Within PBEsol, HfW2VO8 in Pmm2 (remark: doubtful) is found to have a cell volume per atom of 17.5 Å³ per atom.
Within r²SCAN, Ba2SrSnHf4O12 in I4/mmm is found to have a cell volume per atom of 14.1 Å³ per atom.
Within GFN1-xTB (tight binding), InGa4AsP4 in I-4 is found to have a cell volume per atom of 23.1 Å³ per atom.
Within PET-MAD-S 1.6 (machine-learned potential), Ag2CuSn in P2_1/m is found to have a cell volume per atom of 17.3 Å³ per atom.
cubic caesium lead bromide in Pm-3m was studied in r²SCAN, where its cell volume per atom equals 42.0 Å³ per atom. Experimentally, CsPbBr3 (Pm-3m) has a volume of 40.45 Å³/atom (diffraction).
tetragonal barium metatitanate in P4mm was studied in SCAN, where its cell volume per atom equals 13.0 Å³ per atom. Experiment gives BaTiO3 (P4mm) a volume of 12.85 Å³/atom (diffraction).
Within MACE-MPA-0 (machine-learned potential), wurtzite CdO in P63mc is found to have a cell volume per atom of 17.0 Å³ per atom. Experimentally, CdO (Fm-3m) has a volume of 12.94 Å³/atom (diffraction).
HfMoCN in P3m1 was studied in MACE-MPA-0 (machine-learned potential), where its cell volume per atom equals 11.3 Å³ per atom.
WCrSi4 in C2/m was studied in MACE-MPA-0 (machine-learned potential), where its cell volume per atom equals 12.9 Å³ per atom.
ordered Mg0.5Hg0.5Te in P-4m2 was studied in PET-OMat-S (machine-learned potential), where its cell volume per atom equals 35.6 Å³ per atom.
Within r²SCAN, Ag2PdSn in Pmmn is found to have a cell volume per atom of 17.7 Å³ per atom.
Within CHGNet 0.3.0+D3(BJ) (machine-learned potential), ordered W0.5Mo0.5Se2 in Pmmn is found to have a cell volume per atom of 19.9 Å³ per atom.